La2Pt3ZnGe4 (P-4m2) by r2SCAN => mean atomic volume 19.5 A^3/atom
La5RuAg4 (P4/mmm) by r2SCAN => mean atomic volume 26.6 A^3/atom
Sc5PdAl4 (P4/mmm) by r2SCAN => mean atomic volume 18.9 A^3/atom
La3AmZr4O14 (R-3m) by r2SCAN => mean atomic volume 14.2 A^3/atom
orthorhombic Cs$_{2}$HgCl$_{4}$ (Pnma) by r2SCAN+rVV10 => mean atomic volume 34.4 A^3/atom [measured: volume 35.76 Å³/atom (295 K, diffraction)]
monoclinic NiO6RuYb2 (No. 12) by r2SCAN+U => mean atomic volume 11.3 A^3/atom
orthorhombic Ba$_{2}$SrBi$_{2}$ (Cmc2$_{1}$) by r2SCAN+rVV10 => mean atomic volume 45.2 A^3/atom
tetragonal MoPd$_{12}$Al$_{3}$ (P4/mmm) by r2SCAN => mean atomic volume 14.6 A^3/atom
TaVB4 (P6/mmm) by r2SCAN => mean atomic volume 8.5 A^3/atom
cubic Y$_{12}$Pd$_{6}$Al (Im-3) by r2SCAN => mean atomic volume 25.9 A^3/atom
Zr2IrSi2 (C2/m) by r2SCAN => mean atomic volume 16.9 A^3/atom
Ti2Fe2Ir2InGa (P-4m2) by r2SCAN => mean atomic volume 14.6 A^3/atom
cubic Ra$_{6}$ThO$_{8}$ (Fm-3m) by r2SCAN => mean atomic volume 24.0 A^3/atom
monoclinic Tl$_{2}$Mg(SeO$_{4}$)$_{2}$·6H$_{2}$O (P2$_{1}$/c) by r2SCAN => mean atomic volume 11.5 A^3/atom [measured: volume 11.64 Å³/atom (295 K, diffraction)]
orthorhombic HfTi$_{5}$In$_{7}$ (Imm2) by r2SCAN => mean atomic volume 21.3 A^3/atom
orthorhombic Pt$_{3}$Cu$_{2}$Au (Fddd) by r2SCAN => mean atomic volume 14.6 A^3/atom
triclinic C$_{11}$H$_{19}$N$_{3}$O$_{3}$ (P1) by r2SCAN+rVV10 => mean atomic volume 8.2 A^3/atom [measured: volume 8.81 Å³/atom (160 K, diffraction)]
triclinic C$_{11}$H$_{10}$AuCl$_{4}$N (P-1) by r2SCAN+rVV10 => mean atomic volume 12.1 A^3/atom
tetragonal PdCuSi (P4/nmm) by r2SCAN => mean atomic volume 13.3 A^3/atom
tetragonal Rb$_{4}$ZrS$_{4}$ (P4$_{2}$/nmc) by r2SCAN+rVV10 => mean atomic volume 34.1 A^3/atom
monoclinic Ga$_{3}$ZrCl$_{7}$ (Cm) by r2SCAN+rVV10 => mean atomic volume 26.9 A^3/atom
Ca2Ir4GaSi3 (P-4m2) by r2SCAN => mean atomic volume 17.0 A^3/atom
Ca2Pt2ZnAl (Ibam) by r2SCAN => mean atomic volume 20.7 A^3/atom
MgNbB4 (P6/mmm) by r2SCAN => mean atomic volume 9.4 A^3/atom
CaPd2Zn9 (P6/mmm) by r2SCAN => mean atomic volume 15.9 A^3/atom
tetragonal K$_{2}$MgV$_{2}$O$_{7}$ (P4$_{2}$/mnm) by r2SCAN => mean atomic volume 16.6 A^3/atom [measured: volume 16.62 Å³/atom (diffraction)]
LaMg2GeN (Cmcm) by r2SCAN => mean atomic volume 18.9 A^3/atom
orthorhombic CaPtGaSn (Cmc2$_{1}$) by r2SCAN => mean atomic volume 20.8 A^3/atom
monoclinic La$_{6}$SiP$_{2}$Te$_{3}$ (C2/m) by r2SCAN+rVV10 => mean atomic volume 31.1 A^3/atom
Pt19Ge12 (C2) by r2SCAN => mean atomic volume 16.6 A^3/atom
orthorhombic Rb$_{2}$CaCuCl$_{5}$ (Cmc2$_{1}$) by r2SCAN+rVV10 => mean atomic volume 27.3 A^3/atom
monoclinic CsH$_{3}$Se$_{2}$O$_{8}$ (P2$_{1}$/c) by r2SCAN => mean atomic volume 15.2 A^3/atom